compound, space group, functional, calculated band gap [eV], lab value
2H ε-GaSe, -, optB86b-vdW, 0.7, "band gap = 2.01 eV (hexagonal layered, 300 K, photoluminescence)"
ordered InAs0.25P0.75, Amm2, hybrid DFT (HSE06), 1.1, -